Calculated properties

MgZn2O3 (Immm) was studied in GGA-PBEsol, where its atomic volume equals 9.6 Å^3/atom. Within GGA-PBEsol, Ba₂NiPdO₆ (P3m1) is found to have an atomic volume of 13.8 Å^3/atom. Be₂Zn₃CdSe₂S₂Te₂ (P1) was studied in GGA-PBEsol, where its atomic volume equals 21.8 Å^3/atom. InGa₂AlSb₄ (P4̄2m) (+2% (001) biaxial strain) was studied in r²SCAN, where its atomic volume equals 31.2 Å^3/atom. Hf₃ZrO₈ (Pm) was studied in r²SCAN, where its atomic volume equals 10.0 Å^3/atom. BaMg4La (F-43m) was studied in LAK, where its atomic volume equals 31.6 Å^3/atom. In₂Ga₂BAs₅ (I4̄m2) was studied in GFN1-xTB (tight binding), where its atomic volume equals 22.4 Å^3/atom. Within HSE, Ti₄GaSn (P6̄m2) (-1.5% (112̄0) biaxial strain) is found to have an atomic volume of 16.7 Å^3/atom. Re₃Al₂Si₄ (C2) was studied in r²SCAN, where its atomic volume equals 13.3 Å^3/atom. Al3BN2P2 (P-4m2) (+2.4% biaxial strain in the (001) plane) was studied in PET-OMat-S+D3(BJ) (machine-learned potential), where its atomic volume equals 13.0 Å^3/atom. Hf₂MoAg (P4/mmm) was studied in DFT-LDA, where its atomic volume equals 17.9 Å^3/atom. Within PET-OMat-S (machine-learned potential), LaIrGe (P4/nmm) is found to have an atomic volume of 22.4 Å^3/atom. Within HSE, BaAl₂Sn₂ (I4/mmm) (remark: doubtful: it relaxed to a cell whose proportions differ from the given one's by over 8%) is found to have an atomic volume of 28.0 Å^3/atom. Within GGA-PBEsol, C11b Ti₂Pd is found to have an atomic volume of 15.5 Å^3/atom. In experiments on it, the volume is 16.00 Å³/atom (diffraction). YHBrI (P6₃mc) (at a pressure of 1 GPa) was studied in rVV10, where its atomic volume equals 23.8 Å^3/atom. Within GGA-PBEsol, MgHfIr₂ (Fm3̄m) is found to have an atomic volume of 15.7 Å^3/atom.